| Crystal | Space group | System | Theory | Remark | Result | experiment |
|---|---|---|---|---|---|---|
| C14 ScMn2 | P63/mmc | - | r²SCAN | - | spin magnetic moment of Mn 3.38 μ_B | - |
| zirconium tungstate (ZrW$_2$O$_8$) | P2$_1$3 | r²SCAN-relaxed geometry | PBE0 | - | theoretical E$_{gap}$ 5.96 eV | band gap 4.0 eV |
| 1T-CrTe2 | P-3m1 | - | revPBE+D3 | D3 may have made this false | magnetic moment 0.80 Bohr magnetons per atom | saturation moment per atom 0.5667 μB |
| zinc-blende copper(I) fluoride | - | - | r²SCAN+rVV10 | - | lattice parameter a 4.754 Å | - |
| beta-beryllium iodide | - | - | revTPSS | it relaxed far from the starting structure | theoretical E$_{gap}$ 4.43 eV | - |
| monoclinic strontium chromate | - | - | RPBE | - | theoretical E$_{gap}$ 2.76 eV | band gap 2.45 eV (monazite-type, optical absorption) |
| anglesite (PbSO4) | Pnma | - | rVV10 | - | theoretical E$_{gap}$ 3.93 eV | - |
| Ti$_2$Na$_2$Sb$_2$O | I4/mmm | - | r²SCAN | - | ΔE$_f$ -1.25 eV atom⁻¹ | - |